PBE run on PdAuSn (I4/mmm) finished: density of states within about 0.2 eV of the Fermi level = 0.465 states/eV per atom, shear modulus (Hill average) = 23.63 GPa, Young's modulus (Hill average) = 65.92 GPa, elastic constant C11 = 124.6 GPa, elastic constant C12 = 84.46 GPa, elastic constant C13 = 89.14 GPa
PBEsol run on rhombohedral nickel subselenide (R32, no. 155), with the lattice vectors of Ni₃S₂ finished: density of states within about 0.2 eV of the Fermi level = 0.336 states/eV per atom
PBE run on tetragonal ZrTaB₂ (P4/mmm, no. 123) finished: density of states within about 0.2 eV of the Fermi level = 0.323 states/eV per atom, mean Fermi velocity = 7.594 10⁵ m/s
vdW-DF-C09 run on hcp cadmium metal (P6₃/mmc, no. 194) finished: density of states within about 0.2 eV of the Fermi level = 0.268 states/eV per atom, mean Fermi velocity = 12.36 10⁵ m/s
PBEsol run on B1 lanthanum monoselenide finished: density of states within about 0.2 eV of the Fermi level = 0.594 states/eV per atom, mean Fermi velocity = 6.880 10⁵ m/s, shear modulus (Hill average) = 34.67 GPa, Young's modulus (Hill average) = 90.63 GPa, elastic constant C11 = 196.2 GPa, elastic constant C12 = 19.19 GPa
PBE run on iridium finished: density of states within about 0.2 eV of the Fermi level = 0.966 states/eV per atom, mean Fermi velocity = 7.551 10⁵ m/s, shear modulus (Hill average) = 219.4 GPa, Young's modulus (Hill average) = 544.4 GPa, elastic constant C11 = 584.5 GPa, elastic constant C12 = 232.1 GPa; vs measured: shear modulus = 214 GPa, Young's modulus = 520 GPa (polycrystal, annealed), C11 = 580 GPa (single crystal, 300 K), C12 = 242 GPa (single crystal, 300 K)
r2SCAN run on tetragonal NiCu (P4/mmm, no. 123), with the lattice vectors of IrCu finished: density of states within about 0.2 eV of the Fermi level = 1.200 states/eV per atom, mean Fermi velocity = 2.894 10⁵ m/s, spin polarisation near the Fermi level = -69.32 %, largest spin moment on one atom = 0.524 μB
LDA+SOC run on tetragonal Ta₃HfC₄ (P4/mmm, no. 123) finished: density of states within about 0.2 eV of the Fermi level = 0.314 states/eV per atom
PBEsol run on rhombohedral Nb₃CN (R3m, no. 160), with the lattice vectors of Zr₃CN finished: density of states within about 0.2 eV of the Fermi level = 0.700 states/eV per atom, Drude plasma energy (mean over directions) = 4.758 eV, Drude plasma energy (in the basal plane) = 4.604 eV, Drude plasma energy (along c) = 5.053 eV, resistivity times mean free path, ρλ (mean over directions) = 9.231 10⁻¹⁶ Ω m², resistivity times mean free path, ρλ (in the basal plane) = 9.714 10⁻¹⁶ Ω m²
SCAN run on cubic LuTl₃ (Pm3̄m, no. 221) (remark: doubtful) finished: density of states within about 0.2 eV of the Fermi level = 0.434 states/eV per atom, mean Fermi velocity = 7.382 10⁵ m/s
r2SCAN run on rhombohedral Ti₂CO (R3̄m, no. 166) finished: density of states within about 0.2 eV of the Fermi level = 0.412 states/eV per atom, mean Fermi velocity = 4.721 10⁵ m/s, shear modulus (Hill average) = 145.8 GPa, Young's modulus (Hill average) = 363.3 GPa, elastic constant C11 = 438.8 GPa, elastic constant C12 = 145.5 GPa
RPBE run on copper, (001) biaxial strain, ε∥ = +2.25%, ε⊥ = 0 finished: density of states within about 0.2 eV of the Fermi level = 0.307 states/eV per atom, mean Fermi velocity = 11.06 10⁵ m/s, Drude plasma energy (mean over directions) = 8.797 eV, Drude plasma energy (in the basal plane) = 8.806 eV, Drude plasma energy (along c) = 8.781 eV, resistivity times mean free path, ρλ (mean over directions) = 7.132 10⁻¹⁶ Ω m²; vs measured: unstrained Cu (Fm-3m): plasma energy = 8.4 eV (300 K, infrared Drude fit), plasma energy = 8.7 eV (Drude fit with constant interband permittivity), plasma energy = 8.8 eV (Drude fit to optical data)
PBEsol run on TiRuAgAl (I-4m2) finished: density of states within about 0.2 eV of the Fermi level = 0.663 states/eV per atom, mean Fermi velocity = 3.440 10⁵ m/s, elastic constant C11 = 195.3 GPa, elastic constant C12 = 205.0 GPa, elastic constant C13 = 129.4 GPa, elastic constant C33 = 240.8 GPa
LDA run on B2 YRh finished: density of states within about 0.2 eV of the Fermi level = 0.518 states/eV per atom, mean Fermi velocity = 4.891 10⁵ m/s, resistivity times mean free path, ρλ (mean over directions) = 14.16 10⁻¹⁶ Ω m²
PBEsol run on NiAs-type PtSb (P63/mmc) finished: density of states within about 0.2 eV of the Fermi level = 0.451 states/eV per atom, mean Fermi velocity = 7.644 10⁵ m/s, Drude plasma energy (mean over directions) = 6.494 eV, Drude plasma energy (in the basal plane) = 6.618 eV, Drude plasma energy (along c) = 6.239 eV, resistivity times mean free path, ρλ (mean over directions) = 10.47 10⁻¹⁶ Ω m²
LAK run on InVNAs (R3m) (remark: doubtful) finished: density of states within about 0.2 eV of the Fermi level = 0.686 states/eV per atom, mean Fermi velocity = 4.272 10⁵ m/s
PBEsol run on tetragonal Ir₂RhPt (I4/mmm, no. 139) finished: density of states within about 0.2 eV of the Fermi level = 1.255 states/eV per atom, mean Fermi velocity = 4.509 10⁵ m/s, shear modulus (Hill average) = 179.9 GPa, Young's modulus (Hill average) = 458.6 GPa, elastic constant C11 = 535.2 GPa, elastic constant C12 = 235.5 GPa
PBEsol+SOC run on hexagonal hafnium diboride finished: density of states within about 0.2 eV of the Fermi level = 0.099 states/eV per atom
PBEsol run on tetragonal tin monoarsenide (I4mm, no. 107) finished: density of states within about 0.2 eV of the Fermi level = 0.268 states/eV per atom, mean Fermi velocity = 13.30 10⁵ m/s, Drude plasma energy (mean over directions) = 7.232 eV, Drude plasma energy (in the basal plane) = 8.553 eV, Drude plasma energy (along c) = 3.253 eV, resistivity times mean free path, ρλ (mean over directions) = 12.95 10⁻¹⁶ Ω m²
WC+SOC run on NaCl-type lanthanum monophosphide, under 4 GPa finished: density of states within about 0.2 eV of the Fermi level = 0.129 states/eV per atom
r2SCAN run on NiGa (Pm-3m), on the lattice of RuGa finished: density of states within about 0.2 eV of the Fermi level = 0.481 states/eV per atom, mean Fermi velocity = 6.828 10⁵ m/s, shear modulus (Hill average) = 27.57 GPa, Young's modulus (Hill average) = 75.19 GPa, elastic constant C11 = 108.5 GPa, elastic constant C12 = 83.55 GPa
LDA run on cubic Ni₃Ge (Pm3̄m, no. 221), with the lattice vectors of Ni₃Sn (remark: doubtful: the average over energy may be far from the value at the Fermi level itself, and can even change the other way) finished: density of states within about 0.2 eV of the Fermi level = 0.664 states/eV per atom
r2SCAN run on hexagonal lutecium (P6₃/mmc, no. 194) finished: density of states within about 0.2 eV of the Fermi level = 1.662 states/eV per atom, mean Fermi velocity = 3.009 10⁵ m/s
PBEsol run on alpha-titanium (P6₃/mmc, no. 194), (0001) biaxial strain, ε∥ = +1.6%, ε⊥ = 0 finished: density of states within about 0.2 eV of the Fermi level = 1.092 states/eV per atom, mean Fermi velocity = 2.708 10⁵ m/s, Drude plasma energy (mean over directions) = 3.891 eV, Drude plasma energy (in the basal plane) = 3.914 eV, Drude plasma energy (along c) = 3.843 eV, resistivity times mean free path, ρλ (mean over directions) = 11.49 10⁻¹⁶ Ω m²; vs measured: unstrained Ti (P63/mmc): plasma energy = 2.52 eV (Drude fit by eye to infrared optical constants)